{"formula": "tetragonal AgGaSe₂ (silver selenogallate)", "sg": "P4̄m2, tetragonal", "xc": "PET-OMAD-S (machine-learned potential)", "average volume per atom [Å^3/atom]": 24.3, "experiment": "AgGaSe2 (I-42d): volume = 24.42 Å³/atom (diffraction)"}
{"formula": "orthorhombic Hg1 La1 Si1 Zn2", "sg": "Fmm2, orthorhombic", "xc": "PBEsol", "average volume per atom [Å^3/atom]": 19.7}
{"formula": "MoAl", "sg": "Cmcm", "xc": "r2SCAN", "average volume per atom [Å^3/atom]": 15.1}
{"formula": "orthorhombic Ge1 Si1 Sn2", "sg": "Pmm2, orthorhombic", "case": "+1.5% biaxial strain in the (001) plane", "xc": "r2SCAN+D3(BJ)", "average volume per atom [Å^3/atom]": 28.0}
{"formula": "orthorhombic Ir2 La2 Ni1", "sg": "Immm, orthorhombic", "case": "+1.5% biaxial strain in the (001) plane", "xc": "r2SCAN+rVV10", "average volume per atom [Å^3/atom]": 21.1}
{"formula": "monoclinic Al4 In1 P5", "sg": "Cm, monoclinic", "xc": "SevenNet-l3i5 (machine-learned potential)", "average volume per atom [Å^3/atom]": 21.8}
{"formula": "monoclinic Cu2 Na2 O4 Zr1", "sg": "C2/m, monoclinic", "xc": "PBEsol", "average volume per atom [Å^3/atom]": 12.8}
{"formula": "monoclinic As4 O2 S2 Se1 Te1", "sg": "Cm, monoclinic", "xc": "rVV10", "average volume per atom [Å^3/atom]": 21.9}
{"formula": "monoclinic Ag5 Ba2 La1 S1 Se5", "sg": "Cm, monoclinic", "case": "+1% biaxial strain in the (010) plane", "xc": "PBEsol", "average volume per atom [Å^3/atom]": 25.1}
{"formula": "tetragonal Ag1 Cd4 La1 Mg1", "sg": "P4/mmm, tetragonal", "xc": "WC", "average volume per atom [Å^3/atom]": 24.3}
{"formula": "cubic Ni1 Sn2", "sg": "Fm3̄m, cubic", "xc": "SevenNet-0 (machine-learned potential)", "average volume per atom [Å^3/atom]": 20.8}
{"formula": "FeCoNi", "sg": "I4mm", "xc": "mBEEF", "average volume per atom [Å^3/atom]": 11.0}